DFT results

wurtzite CdSe / r2SCAN+D3(BJ) / calculated band-gap energy 1.1 eV [expt.: band gap 1.74 eV (α, 298 K)]
2H-CuScO2 (P63/mmc), -3% biaxial strain in the (0001) plane / PET-OMat-S (machine-learned potential) / E(ε) − E(0) 17.09 meV/atom / average of the two in-plane principal stresses (tension taken as positive) -7.276 GPa
ScNi₆AsP₃ (No. 187), under uniaxial strain of +2.4% in the [0001] direction, other dimensions fixed / r2SCAN meta-GGA / density of electronic states g(E) within roughly 0.4 eV on either side of the Fermi level 0.531 states/eV per atom
antifluorite K₂ReBr₆ / DFT (PBE) (remark: not the ground state) / mass density 4.094 g/cm³ / mean distance to the closest neighbouring atom 2.806 Å / unit-cell parameter a 10.65 Å / mean first-shell distance at the Br site 2.532 Å [expt.: density 4.4 g/cm³ (J1_1 type, X-ray density), a = 10.385 Å (K2PtCl6 type)]
calcium cobalt vanadium oxide (CaCo₃VO₈) (No. 166) / PBE+U / magnetic moment 0.0 Bohr magnetons per atom
Co-Ag compound CoAg₂ (No. 225) / EAM (force field) (remark: without LO-TO splitting) / maximum zone-center phonon frequency (no LO-TO splitting) 216 cm^-1
zincblende ZnO / SevenNet-l3i5+D3(BJ) (machine-learned potential) / Hill shear modulus 37.12 GPa / Hill Young's modulus EH 102.5 GPa / relative energy vs. the wurtzite polymorph 4.77 meV/atom [expt.: ZnO (P63mc): Young's modulus 129 GPa (approximate, value used for microwire); ZnO (wurtzite, P63mc): shear modulus 43 GPa (single crystal, average computed from measured stiffnesses)]
GeSiC2 (P3m1), -1% biaxial strain in the (0001) plane / DFT (PBEsol) / static dielectric constant ε0 11
inverse spinel CdIn₂O₄ (No. 74), +1.5% isotropic strain within the (001) plane / PW91 (remark: doubtful: the gap is so narrow that the bands may be crossed or inverted) / calculated band-gap energy 0.1 eV
Sn2CSi5 (Cmm2), -3% uniaxial strain along [100] / DFT (PBEsol) / axial stress under uniaxial loading (tensile positive) -2.235 GPa
ordered GaTe₀.₂₅Se₀.₂₅S₀.₅ (No. 156), +1.6% isotropic strain within the (0001) plane / PBE+D3(BJ) (remark: doubtful: the gap is so narrow that the bands may be inverted) / me* 0.11 m0
ordered Ge₀.₃₇₅Si₀.₆₂₅ (No. 38), under uniaxial strain of -2.4% in the [010] direction, other dimensions fixed / Tersoff (force field) (remark: without LO-TO splitting) / maximum zone-center phonon frequency (no LO-TO splitting) 522 cm^-1
SiO₂ (No. 46) / WC / me* 0.61 m0 [expt.: SiO2 (amorphous): electron mass 0.5 m_e (film, tunnelling effective mass, thermally grown thin oxide, Fowler-Nordheim tunnelling)]
chromium antimonide (CrSb) (No. 194), in the CrAs lattice / DFT (PBE) / calculated band-gap energy 0.0 eV
tin selenide (SnSe), 2D sheet, in-plane strain: +2.25%, biaxial / DFT-LDA (remark: without LO-TO splitting) / maximum zone-center phonon frequency (no LO-TO splitting) 205 cm^-1
Na2In2GeS6 (Cc), +0.8% uniaxial strain along [001] / DFT (PBEsol) / unit-cell parameter a 12.03 Å / unit cell dimension b 7.894 Å / c-axis length 12.37 Å / mass density 3.231 g/cm³ / mean distance to the closest neighbouring atom 2.407 Å / shortest Ge nearest-neighbour distance 2.217 Å [expt.: Na2In2GeS6 (Cc): a = 12.165, b = 7.821, c = 12.236 Å (single crystal, 293 K, single-crystal X-ray diffraction, on the paper's own axes); unstrained Na2In2GeS6 (monoclinic, Cc): density 3.255 g/cm³ (from X-ray cell)]